ZrPdGa (P-6m2) / PET-OMat-S (machine-learned potential) / min. optical phonon freq. at Γ (imag. as negative) 90.68 1/cm
Th2N2Se (P-3m1), -2% [1-100] uniaxial strain / PET-OMat-S (machine-learned potential) / V/N 20 Å^3/atom
CdIn2SiN4 (I-42m), at 15 GPa / r²SCAN / computed lowest direct bandgap 1.570 eV
BaWF6 (Fm-3m) / r²SCAN (remark: without LO-TO splitting) / highest optical phonon frequency at Γ 633 1/cm
CsLiTiF6 (P312) / r²SCAN / V/N 17 Å^3/atom; vs measured: CsLiTiF6 (Pbcn): volume = 15.73 Å³/atom (295 K, diffraction)
CaY4Se7 (Cm) / GW (G0W0@PBEsol) / computed energy band gap 1.6 eV
CaSnSe2 (R-3m) / GLLB-SC / conduction-band effective mass 0.25 m_e
CoPt8 (I4/mmm), pressurized to 10 GPa / GGA-PBEsol (remark: doubtful: two programs disagree under PBEsol) / net magnetization 0.4 μ_B/atom
CuPbSb (P2_13) / MACE-MPA-0 (machine-learned potential) / ν (Hill average) 0.436 / polycrystalline longitudinal sound velocity 2.637 km s⁻¹ / speed of sound (shear waves, polycrystal) 0.889 km s⁻¹ / Debye characteristic temperature from elastic data 103.5 K
GaInBi2 (R3m) / GGA-PBEsol / E_f 0.1 eV atom⁻¹
Tl2CuAgS2 (P-4m2) / r2SCAN+rVV10 / highest Γ-point phonon frequency of the simulation cell 268.7 1/cm
MoZnAl2 (I-4m2) / HISS / K0 157 GPa